Crystal, Symmetry, System, experimental value, Functional, Remark, Highest zone-center phonon frequency [cm-1]
PrNi2SiGe, Cmcm, -, -, PET-OMat-S (machine-learned potential), not the ground state; without LO-TO splitting, 339
MgYPdAg, F-43m, -, -, r2SCAN, without LO-TO splitting, 219
NbTe2Br2, P-1, at the lattice parameters of NbSe2Br2, -, HSE06+D3(BJ), without LO-TO splitting, 296
PF3, Ama2, -, -, r²SCAN+D3(BJ), without LO-TO splitting, 844
BaBi2O4, C2/m, biaxially strained by -1.2% in the (100) plane, -, PET-OMAD-S+D3(BJ) (machine-learned potential), without LO-TO splitting, 629
WOBr3, C2/m, +1% axial strain in the [100] direction, -, rVV10, without LO-TO splitting, 541
Ir6Al2B, Fm-3m, -, -, PBEsol, without LO-TO splitting, 758
monoclinic BaCO3, -, -, BaCO3 (Pnma): highest zone-centre phonon 1520 cm⁻¹ (unpolarised Raman), PBEsol, without LO-TO splitting, 1430
W2Ru, Cmmm, -, -, HSE06, without LO-TO splitting, 223
SrN6, Fddd, at a pressure of 2.5 GPa, -, PBEsol, without LO-TO splitting, 2188
K3LuBi2O8, P-3m1, -, -, r²SCAN+D3(BJ)-ATM, without LO-TO splitting, 761
AuBiW2O8, I-4, -, -, r2SCAN, without LO-TO splitting, 898